DFT results

Pd3Se2 [R32], under 2.5 GPa by GGA-PBEsol => mean atomic volume 18 Å3/atom
Mg2Pd3Sn [P-3m1] by GGA-PBEsol => mean atomic volume 16 Å3/atom
TlHI2 [I4/mcm] by GGA-PBEsol => mean atomic volume 32 Å3/atom
YScIn2N4 [P2/m] by GGA-PBEsol => mean atomic volume 13 Å3/atom
SrFeIrP2 [I-4m2] by MACE-MPA-0 (machine-learned potential) => mean atomic volume 18 Å3/atom
Cd7S5Te2 [R3m] by HSE => mean atomic volume 28 Å3/atom
calcite-type magnesium carbonate, under 10 GPa by optPBE-vdW => mean atomic volume 9 Å3/atom; vs expt.: MgCO3 (R-3c) at ambient pressure: volume 9.32 Å³/atom (diffraction)
WRh2 [Cmcm] by AM05 => mean atomic volume 14 Å3/atom
ordered W0.5Mo0.5Se2 [Cm] by r2SCAN+rVV10 => mean atomic volume 21 Å3/atom
MgCdZn2Te4 [R3m] by GGA-PBEsol => mean atomic volume 31 Å3/atom
η-AuSn4 [Ccce], +0.8% uniaxial deformation along [001] by MACE-MPA-0 (machine-learned potential) => mean atomic volume 26 Å3/atom; vs expt.: unstrained AuSn4 (Aea2): volume 24.84 Å³/atom (diffraction)
K4SeSO6 [P3m1] by MS0 => mean atomic volume 19 Å3/atom
YAgSeS [P3m1], -0.5% isotropic strain within the (0001) plane by GGA-PBEsol => mean atomic volume 24 Å3/atom
ordered W0.5Mo0.5O3 [R3m] by ωB97X => mean atomic volume 14 Å3/atom
GeSi5C6 [Pmm2] by PET-OMAD-S (machine-learned potential) => mean atomic volume 11 Å3/atom
La4CuGa [P4/mmm] by GGA-PBEsol => mean atomic volume 27 Å3/atom
Ti2CoGa3 [P4/mmm] by SOGGA => mean atomic volume 14 Å3/atom
Hf2ZrN [Cmmm] by HSE => mean atomic volume 18 Å3/atom
ZrW3S7Se [P3m1] by r2SCAN+rVV10 => mean atomic volume 19 Å3/atom
MgThBr6 [P-31m] by BEEF-vdW => mean atomic volume 39 Å3/atom
CoInO4 [P21/c] by r²SCAN => mean atomic volume 11 Å3/atom
Heusler MnCo2Ge, -1.5% isotropic strain within the (001) plane by GGA-PBEsol => mean atomic volume 11 Å3/atom
Zr8AlGa [P4/m] by r2SCAN+SOC => mean atomic volume 22 Å3/atom
Ag [Fm-3m], +1.5% biaxial strain in the (111) plane by PET-MAD-S 1.6 (machine-learned potential) => mean atomic volume 18 Å3/atom; vs expt.: unstrained Ag (Fm-3m): volume 16.87 Å³/atom (diffraction)
LaNi2Ge2 [I4/mmm] by r2SCAN+SOC => mean atomic volume 17 Å3/atom
Ag2Au2Al [C2/m] by r²SCAN => mean atomic volume 17 Å3/atom
Y3PdAg2 [P4/mmm] by r2SCAN+SOC => mean atomic volume 23 Å3/atom
BaSr2Mg2O5 [C2/m] by HSE => mean atomic volume 15 Å3/atom
AgTaNb2W4 [C2/m] by r2SCAN+SOC => mean atomic volume 17 Å3/atom
TiRuAl5 [P4/mmm] by SCAN => mean atomic volume 16 Å3/atom
Cu2SiSe3 [Imm2] by PET-OMat-S (machine-learned potential) => mean atomic volume 21 Å3/atom
ScNb2B4 [Immm] by DFT-LDA => mean atomic volume 10 Å3/atom